First-principles data

When HgIn2Te4 (I-42m) is calculated with r²SCAN, the static dielectric constant is 14. Measurements on it find a static permittivity of 11.06 (defect stannite, single crystal, in the basal plane, 300 K, infrared reflectivity).

We ran GGA-PBE on B$_2$CuO$_4$ (I-42d) and found that its static dielectric constant is 8. In experiments on it, the static permittivity is 5.3 (tetragonal, ceramic, 293 K, terahertz time domain spectroscopy).

When BaLa<sub>2</sub>ZnO<sub>5</sub> (I4/mcm) is calculated with r²SCAN, the static dielectric constant is 31. Experiment gives it a static permittivity of 20.3 (polycrystal, microwave dielectric measurement).

We ran revPBE on wurtzite AlN (P6<sub>3</sub>mc) and found that its static dielectric constant is 9. In experiments on it, the static permittivity is 8.5 (hexagonal).

We ran r2SCAN+D4 on hexagonal perovskite Ba<sub>5</sub>Nb<sub>4</sub>O<sub>15</sub> and found that its static dielectric constant is 65. As measured, it has a static permittivity of 39 (ceramic, at 4.7 GHz).

When cubic CaF<sub>2</sub> is calculated with revPBE+D3, the static dielectric constant is 9. When CaF2 (Fm-3m) is measured, the static permittivity is 6.8 (fluorite, 298 K, colourless).

We ran B3LYP on MgTa<sub>2</sub>O<sub>6</sub> (P4<sub>2</sub>/mnm) and found that its static dielectric constant is 33. When MgTa2O6 (P42/mnm) is measured, the static permittivity is 30.5 (powder, microwave dielectric measurement).

We ran HSEsol on chalcopyrite ZnGeP2 (I-42d) and found that its static dielectric constant is 11. In experiments on it, the static permittivity is 11.48 (chalcopyrite).

We ran HSE on zinc-blende BP (F-43m) and found that its static dielectric constant is 8. As measured, it has a static permittivity of 11.

When BaTm<sub>2</sub>ZnO<sub>5</sub> (Pnma) is calculated with revPBE+D3, the static dielectric constant is 20. In the lab, BaTm2ZnO5 (Pnma) shows a static permittivity of 16.1 (at 9.9 GHz).

We ran GGA-PBE on InBr (Cmcm) and found that its static dielectric constant is 46. Experiment gives it a static permittivity of 34.7.

When seligmannite (PbCuAsS<sub>3</sub>) is calculated with HSE, the static dielectric constant is 17. Experiment gives it a static permittivity of 40 (seligmannite, 295 K, at 2 GHz).

When kotoite (Mg<sub>3</sub>(BO<sub>3</sub>)<sub>2</sub>) is calculated with DFT-LDA, the static dielectric constant is 7. In the lab, it shows a static permittivity of 7.2 (ceramic, at 16 GHz).

We ran B3LYP on CoBr<sub>2</sub> (P-3m1) (remark: it relaxed far from the starting structure) and found that its static dielectric constant is 5.

When Bi2ZnB2O7 (Pba2) is calculated with r2SCAN+D4, the static dielectric constant is 19. When Bi2ZnB2O7 (Pba2) is measured, the static permittivity is 36.8 (orthorhombic, single crystal, 298 K, component eps11, constant stress).

We ran B3LYP on BaY<sub>2</sub>ZnO<sub>5</sub> (Pnma) and found that its static dielectric constant is 22. As measured, it has a static permittivity of 15.4 (ceramic, at 10 GHz).